With vdW-DF3-opt2, we obtain for ThNI (space group P4/nmm) a calculated band gap of 2.56 eV.
With DFT-r2SCAN, we obtain for a (001)-oriented CoAl12 surface (space group I4/mmm) a surface energy of 1.03 J/m2.
Calculations on Li3BiO3 (space group P-3) with r²SCAN+D4 yield a volume of 13.6 Å³/atom. Experimentally, Li3BiO3 (P-1) has a volume of 12.51 Å³/atom (diffraction).
Calculations on ScAg (B2) with Ag richness of 0.1 with PBE surface energies in the Wulff construction yield a share of {100} facets of 10.6 %.